Simulation summary

When Ru Σ7(21-30) with B and P is calculated with PBE, the γGB is -0.458 J/m^2, the embrittlement energy is 0.444 eV per solute and the grain-boundary expansion eGB is 0.736 angstrom.
We ran r2SCAN meta-GGA on YPt3 (R-3m) and found that its average volume per atom is 17.3 Å³ per atom. Experimentally, YPt3 (Pm-3m) has a volume of 16.93 Å³/atom (diffraction).
We ran vdW-DF-cx on Ba1 I1 Sn1 (P-3m1) and found that its magnetic moment per atom is 0.00 μB/atom.
We ran HSE06+D3 on Cu1 I1 (P4/nmm) and found that its E_form is -0.26 eV atom⁻¹. In the lab, Cu1 I1 (zincblende, F-43m) shows a formation enthalpy of -68 kJ/mol.
We ran r²SCAN+U on Ba1 Mn1 O3 (P4mm) and found that its average volume per atom is 12.5 Å³ per atom. In experiments on Ba1 Mn1 O3 (P63/mmc), the volume is 13.54 Å³/atom (diffraction).
When a 10-micrometer layer of the 2H polytype of GaN with 1 × 10¹⁶ dopant atoms/cm³ is calculated with DFT (PBEsol), the excess energy over the binary phases is 0.0 meV per atom.
We ran r2SCAN meta-GGA on Co3 Sc2 Si5 (P4/mnc) and found that its E_form is -0.66 eV atom⁻¹.
When a (110) slab of Heusler Pd2HfIn is calculated with RPBE, the ΔE_C (RPBE) is 1.96 eV, the ΔE_O (RPBE) is -1.16 eV and the RPBE adsorption energy difference E_ads(C) − E_ads(O) is 3.11 eV.
When YNbSi (P4/nmm) (compare: mixture) is calculated with PBE against the same mixture, the formation energy from competing phases (GGA-PBE) is -21 meV per atom.
When the (001) surface of TlBi(AsO4)2 (I-4) is calculated with band alignment in G0W0 (on r²SCAN's bands), the IP (G0W0) is 8.62 eV and the E_vac − E_CBM (G_0W_0) is 5.64 eV.
When CuS2 (Pa-3) is calculated with r2SCAN meta-GGA, the magnetic moment per atom is 0.00 μB/atom.
We ran r2SCAN meta-GGA on O6 Rb2 Sn1 Te1 (P-1) and found that its E_form is -1.62 eV atom⁻¹.